DFT results

With r²SCAN, we obtain for rock-salt InSe in Fm-3m an average volume per atom of 25 Å3/atom.
With r²SCAN, we obtain for VTiTa2C4(010) surface in C2/m (6.1 Å thick film) an E_vac − EF of 4.1 eV.
With PBE, we obtain for the (11-20) surface of In2GaAs2Sb in P3m1 (8.8 Å film) an ionisation energy of 4.8 eV.
Calculations on Al2NP in P3m1 with r2SCAN+rVV10 yield a heat of formation of -0.8 eV atom⁻¹.
With r²SCAN, we obtain for a Cd substitutional on Sb (CdSb) (next to 6 Se) in GeSb2Se2Te2 in R3m (1 of 8 replaced) a calculated largest eigenvalue gap in the neighborhood of the Fermi level of 0.225 eV and a calculated E_gap (HOMO-LUMO) of 0.000 eV.
Calculations on a two-dimensional (2D) nanosheet of BiSbSe2Te in R3m (1 layer thick) with PBE+D3(BJ) yield a cleavage energy of 0.4 J/m2.
With PET-OMat-S+D3(BJ) (machine-learned potential), we obtain for the (001) surface of GeSi3O8 in Immm (9.2 Å film) a surface energy of 1.5 J/m2.
With LDA, we obtain for a two-dimensional (2D) nanosheet of 2H-MoTe2 (2-layer slab) an ionisation energy of 5.0 eV. As measured, MoTe2 (P63/mmc) has an ionisation energy of 4.9 eV ((0001) face, photoemission).
With r²SCAN, we obtain for ReTiSi(10-10) surface in P-62m (13.7 Å thick film) a density of states within about 0.2 eV of the Fermi energy of 0.520 states/eV per atom.
Calculations on the (11-20) surface of wurtzite HgS in P63mc (4.2 Å film) with PBEsol yield a surface energy of 0.2 J/m2.
With PBE+rVV10L, we obtain for face-centered cubic Pd(110) surface (8.2 Å thick film) an E_vac − EF of 4.9 eV. When the (110) surface of Pd (Fm-3m) is measured, the work function is 5.07 eV ((110) face, from a review of measurements).
With PBE, we obtain for a Fe substitutional on Co (FeCo) in HfCo2Si2 in I4/mmm (10% Fe substitution) a density of states within about 0.4 eV of the Fermi energy of 0.546 states/eV per atom.